Computed values

PET-OMAD-S (machine-learned potential) predicts that VNbHf2Si4 (Pmmm, orthorhombic) (remark: without LO-TO splitting) has a highest Γ-point phonon frequency of 391 cm-1. AM05 predicts that Zn3Cs2N2Te (P6/mmm, hexagonal) (remark: without LO-TO splitting) has a highest Γ-point phonon frequency of 797 cm-1. PBE+D3(BJ) predicts that LuYCl6 (C2, monoclinic) (remark: without LO-TO splitting) has a highest Γ-point phonon frequency of 262 cm-1. DFT-PBEsol gives Ag2BaS2 (P-3m1, trigonal) (remark: without LO-TO splitting) a highest Γ-point phonon frequency of 259 cm-1. DFT-PBEsol gives Y6InAlN8 (C2/m) (-0.75% uniaxial strain along [100]) (remark: without LO-TO splitting) a highest Γ-point phonon frequency of 605 cm-1. PET-OMat-S (machine-learned potential) predicts that Mn4Pt4CoFe3 (Pmm2, orthorhombic) (remark: without LO-TO splitting) has a highest Γ-point phonon frequency of 255 cm-1. MACE-MPA-0 (machine-learned potential) gives ordered Hf0.25Zr0.5Ti0.25Si (Pmm2, orthorhombic) (remark: without LO-TO splitting) a highest Γ-point phonon frequency of 354 cm-1. DFT (LDA) gives SnGe2O6 (C2, monoclinic) (remark: doubtful: it relaxed to a cell whose proportions differ from the given one's by over 8%; without LO-TO splitting) a highest Γ-point phonon frequency of 825 cm-1. rigid-ion Morse (force field) gives ordered Sr0.5Ca0.5O (Pnma, orthorhombic) (remark: without LO-TO splitting) a highest Γ-point phonon frequency of 637 cm-1. DFT-PBEsol predicts that wurtzite BN (remark: without LO-TO splitting) has a highest Γ-point phonon frequency of 1117 cm-1. When BN (hexagonal, AA' stacking, P63/mmc) is measured, the highest zone-centre phonon is 1367 cm⁻¹ (infrared spectroscopy). PBE+D3(BJ) gives hexagonal Na3Sb (P63/mmc, hexagonal) ((0001) plane strained biaxially by +1.5%, remaining dimensions unchanged) (remark: without LO-TO splitting) a highest Γ-point phonon frequency of 209 cm-1. DFT-PBE gives LiSr (Pm-3m, cubic) (remark: without LO-TO splitting) a highest Γ-point phonon frequency of 226 cm-1. PBE+D3(BJ) gives Al2NP (P-6m2, hexagonal) (remark: doubtful: it relaxed to a cell whose proportions differ from the given one's by over 8%; without LO-TO splitting) a highest Γ-point phonon frequency of 742 cm-1. DFT (LDA) gives IrSi (P213, cubic) (+1% [001] uniaxial strain) (remark: without LO-TO splitting) a highest Γ-point phonon frequency of 369 cm-1. DFT-PBE gives elpasolite YLiCs2Cl6 (Fm-3m, cubic) (remark: without LO-TO splitting) a highest Γ-point phonon frequency of 267 cm-1. MACE-MPA-0 (machine-learned potential) predicts that ZnK2O2 (Immm, orthorhombic) (remark: without LO-TO splitting) has a highest Γ-point phonon frequency of 460 cm-1. SevenNet-l3i5+D3(BJ) (machine-learned potential) predicts that ordered Cd0.25Zn0.75O (Amm2, orthorhombic) (+1.5% (001) biaxial strain) (remark: without LO-TO splitting) has a highest Γ-point phonon frequency of 530 cm-1. rev-vdW-DF2 predicts that ordered Sc0.5Ga0.5N (R-3m, rhombohedral) (remark: without LO-TO splitting) has a highest Γ-point phonon frequency of 626 cm-1. SevenNet-l3i5 (machine-learned potential) predicts that Mn2CuAgAs2 (P-4m2, tetragonal) (remark: without LO-TO splitting) has a highest Γ-point phonon frequency of 204 cm-1. DFT-r2SCAN predicts that hcp Mg (remark: without LO-TO splitting) has a highest Γ-point phonon frequency of 272 cm-1. Experimentally, Mg (P63/mmc) has a highest zone-centre phonon of 7.23 THz (hcp, 290 K, Γ3+ mode, from force-constant fit to measured phonon data). DFT-PBE gives hexagonal WC (P-6m2) (-0.5% biaxial strain in the (0001) plane) (remark: without LO-TO splitting) a highest Γ-point phonon frequency of 609 cm-1. MACE-MPA-0 (machine-learned potential) gives SnAuAg2 (Pm, monoclinic) (remark: without LO-TO splitting) a highest Γ-point phonon frequency of 128 cm-1. DFT-PBEsol predicts that an atomically thin sheet of GeSe (strained +1.5% along both in-plane axes) (remark: without LO-TO splitting) has a highest Γ-point phonon frequency of 242 cm-1. SevenNet-l3i5 (machine-learned potential) predicts that SrBaAs (I4/mmm, tetragonal) (remark: without LO-TO splitting) has a highest Γ-point phonon frequency of 143 cm-1.